In3PAs2 [P3m1] by HSEsol -> calculated band gap 0.6 eV; vs expt.: In3PAs2 (alloy, F-43m): band gap 0.7 eV (0 K, transmission edge and photoluminescence)
K4 P2 Zn1 [R-3m, #166], +4.5% equibiaxial strain in (0001), other strain components zero by B3LYP -> calculated band gap 1.9 eV
Al5 Cu1 Mo1 W1 [P4/mmm, #123] by DFT-PBEsol -> calculated band gap 0.0 eV
NbWTi2O8 [Cm], +1% biaxial strain in the (001) plane, other dimensions held by DFT-PBEsol -> calculated band gap 0.0 eV
Cu [Fm-3m] by r2SCAN+rVV10 -> calculated band gap 0.0 eV; vs expt.: band gap 0 eV (a metal, no gap)
shandite Ni3Sn2S2, +1% equibiaxial strain in (10-10), other strain components zero by rev-vdW-DF2 -> calculated band gap 0.0 eV; vs expt.: unstrained Ni3Sn2S2 (R-3m): band gap 0 eV (metallic, no gap)
ordered Cd0.5Zn0.5O [P-4m2, #115], -1.5% [100] uniaxial strain by DFT (LDA) -> calculated band gap 0.0 eV
gallium selenide, isolated sheet, in-plane ε_xx = ε_yy = +1.5% by PBE0@PBE -> calculated band gap 3.1 eV
O6 Pb2 Ru1 Ti1 [Pmm2, #25], (001) plane strained biaxially by -0.8% by vdW-DF-cx -> calculated band gap 0.0 eV
Sn3 Y1 [Fm-3m, #225], under 2 GPa pressure by DFT (LDA) -> calculated band gap 0.0 eV
gallium antimonate [P3_121, #152] by HSE06@PBE -> calculated band gap 3.9 eV
As1 Bi1 Ge2 Te5 [P3m1, #156], ordered P3m1 structure with 30% unlike-atom pairs by rev-vdW-DF2 (remark: doubtful: the gap is so narrow that the bands may be crossed or inverted) -> calculated band gap 0.1 eV
Lu1 Ni2 Si2 [I4/mmm, #139], using the ScNi2Si2 cell parameters by MS2 -> calculated band gap 0.0 eV
Sr2AlNbO6 [P4/mmm], +1.5% uniaxial strain along [100], other dimensions held by DFT-PBEsol -> calculated band gap 0.5 eV
In1 N4 Sc1 Y2 [R3m, #160], under 8 GPa pressure by DFT-PBEsol -> calculated band gap 0.7 eV
Bi2 Ge1 Sb2 Se8 Sn1 [P2, #3] by DFT-HSE06 (remark: doubtful: the step to a band edge, which was taken from another method's bands, may not hold here) -> calculated band gap 0.0 eV
manganese(II) chloride [P-3m1, #164] by LDA+U (remark: not the ground state) -> calculated band gap 3.3 eV
yttrium orthoaluminate [R32, #155] by HSE06@PBE -> calculated band gap 6.1 eV
Hg1 S1 Se1 Zn1 [R3m, #160], uniaxial [0001] strain of +2%, laterally clamped by HSE06@PBE -> calculated band gap 1.1 eV
Al1 Mo2 Re2 Zn1 [Cm, #8], (100) plane strained biaxially by +1.2% by DFT-PBE -> calculated band gap 0.0 eV
cobalt(II) selenide, isolated sheet by DFT (LDA) -> calculated band gap 0.0 eV
fluorite ceria, shear strain of +3% between the [110] and [001] directions by PBE0 -> calculated band gap 4.2 eV; vs expt.: unstrained CeO2 (cubic, Fm-3m): band gap 3.2 eV
cubic lead scandium tantalate [Fm-3m, #225] by DFT-r2SCAN -> calculated band gap 3.0 eV
Ti3Mo3C4Si2 [P3m1] by AM05 -> calculated band gap 0.0 eV